DFT results

Formula & Space group & Case & Theory & Remark & Result & experiment \\
\hline
In$_2$AgAu$_3$Sn$_3$ & P3m1 & [11$\bar{2}$0], [0001] shear strain component = +6.75% & HSE06 & doubtful & DOS within ~0.2 eV of E$_F$ 0.278 states/eV per atom & - \\
La$_4$Ni$_6$Au$_2$SiGe$_7$ & I$\bar{4}$2m & - & HSE06 & - & calculated bandgap energy 0.0 eV & - \\
Li$_4$OBr$_2$ & I4/mmm & (110) in-plane biaxial strain of -1% & r²SCAN & - & CBM effective mass 0.46 m₀ & - \\
Mg$_2$Sc$_2$Hf & I4/mmm & - & revTPSS & doubtful: it includes the strain energy of another functional's geometry & E$_f$ 0.0 eV per atom & - \\
VW$_8$ & I4/mmm & [100], [001] shear strain component = +5.4% & SevenNet-0 (machine-learned potential) & - & E$_{strained}$ − E$_{unstrained}$ 4.240 meV per atom; shear stress τ 1.815 GPa & - \\
C & C2/m & -1% uniaxial strain along [100] & MEAM (force field) & doubtful: it relaxed to a cell whose proportions differ from the given one's by over 8% & E$_{strained}$ − E$_{unstrained}$ 0.534 meV per atom; uniaxial stress (tension positive) -3.276 GPa & - \\
Ag$_2$InF$_5$ & Cmcm & (010) in-plane biaxial strain of -1% & r²SCAN & - & lattice parameter a 4.189 angstrom; lattice parameter b 12.70 angstrom; c-axis length 10.27 angstrom; density 5.175 g/cc; ⟨d$_{NN}$⟩ 2.130 angstrom; shortest bond length from F to its first coordination sphere 2.043 angstrom & - \\
V4Ta5 & I4/mmm & - & GAM & doubtful: it includes the strain energy of another functional's geometry & E$_f$ 0.0 eV per atom & - \\
HfN & P6$_3$/mmc & uniaxial strain ∥ [0001]: -2.25%, transverse dimensions constant & MS-PBEl & doubtful & average v$_F$ 5.263 10⁵ m/s & - \\
Pb4Ga4GeS12 & P-421c & - & GW (G₀W₀@PBE) & - & calculated direct band gap 3.079 eV & band gap 2.35 eV (optical spectrum) \\
rhombohedral AgSbTe$_2$ & - & - & GGA-PBEsol & - & incompressibility 61 GPa & AgSbTe2 (Fm-3m): bulk modulus 45 GPa \\
Cu$_2$ZnSnS$_4$ & I$\bar{4}$ & (110) in-plane biaxial strain of +1.6% & BEEF-vdW & - & V/N 21 Å³ per atom & unstrained Cu2ZnSnS4 (I-4): volume 20.02 Å³/atom (293 K, diffraction) \\
Os$_2$PO$_5$ & I4$_1$/amd & - & PET-MAD-S 1.6 (machine-learned potential) & - & V/N 12 Å³ per atom & - \\
Rb$_2$LiSbF$_6$ & Fm$\bar{3}$m & - & r²SCAN & - & V/N 16 Å³ per atom & - \\
Al$_2$GeO & I$\bar{4}$2d & - & r²SCAN & - & DOS within ~0.2 eV of E$_F$ 0.057 states/eV per atom & - \\
SrCd$_2$Cl$_6$ & C2/m & - & GGA-PBEsol & - & E$_f$ -1.5 eV per atom & - \\
CsMnBr$_3$ & P6$_3$/mmc & (0001) in-plane biaxial strain of +2% & PBEsol+U & not the ground state; doubtful & hole conductivity effective mass (directional harmonic mean) 1.011 m₀ & - \\
UAsS & I4/mmm & - & r²SCAN & - & DOS within ~0.2 eV of E$_F$ 0.754 states/eV per atom; spin polarisation in the vicinity of the Fermi level 78.63 %; Voigt–Reuss–Hill shear modulus 57.97 GPa; E$_{VRH}$ 142.6 GPa; second-order elastic constant C$_{11}$ 167.7 GPa; second-order elastic constant C$_{12}$ 65.50 GPa & - \\
MgBe4SSe4 & R3m & - & evGW@r²SCAN & - & calculated direct band gap 4.618 eV & - \\
TiW$_2$O$_8$ & P$\bar{3}$m1 & - & N12 & doubtful & hole conductivity effective mass (directional harmonic mean) 4.069 m₀ & - \\
Sr$_3$MoO$_6$ & C2/m & uniaxial strain ∥ [010]: -2.25%, transverse dimensions constant & PET-MAD-S 1.6 (machine-learned potential) & - & E$_{strained}$ − E$_{unstrained}$ 4.202 meV per atom; uniaxial stress (tension positive) -4.087 GPa & - \\
double perovskite MgLa$_2$GeO$_6$ & - & - & HSE06 & - & E$_f$ -3.0 eV per atom & - \\
Ta$_4$VWMn$_2$ & P4/mmm & (001) in-plane biaxial strain of +1% & GAM & - & DOS within ~0.2 eV of E$_F$ 0.703 states/eV per atom; E$_{strained}$ − E$_{unstrained}$ 3.826 meV per atom; mean in-plane stress σ$_∥$ (positive = tensile) 3.958 GPa & - \\
Rh$_2$Pd$_3$Pt$_3$ & C222 & - & GGA-PBEsol & - & V/N 14 Å³ per atom & - \\
Mo2Co5Ir & Amm2 & - & HSE03 & - & net magnetic moment μ 0.8 μB per atom & - \\
ScF3 & Pm-3m & -3% uniaxial strain along [110] & GGA-PBEsol & - & static dielectric constant 8 & - \\
Cu$_2$ZnPbSe$_4$ & I$\bar{4}$2m & - & LDA & doubtful: it includes the strain energy of another functional's geometry & E$_f$ -0.3 eV per atom & - \\
Mg$_3$Au$_2$Zn & Cmmm & - & r²SCAN & - & E$_f$ -0.5 eV per atom & - \\
YRu$_4$Si$_6$ & I$\bar{4}$2m & under uniaxial strain of -3% in the [110] direction & r²SCAN & - & V/N 16 Å³ per atom & - \\
HfFeRhAl & F$\bar{4}$3m & - & r²SCAN & - & ν$_{VRH}$ 0.249; isotropic aggregate V$_P$ 5.879 km s⁻¹; S-wave velocity of the polycrystalline material 3.400 km s⁻¹; elastic Debye temperature θ$_D$ 463.1 K & - \\
Pb2Cd2SnSe5 & R3m & - & GGA-PBEsol & - & E$_f$ -0.5 eV per atom & - \\
Hf$_4$MoIr$_3$ & I4/mmm & - & GGA-PBEsol & - & V/N 17 Å³ per atom & - \\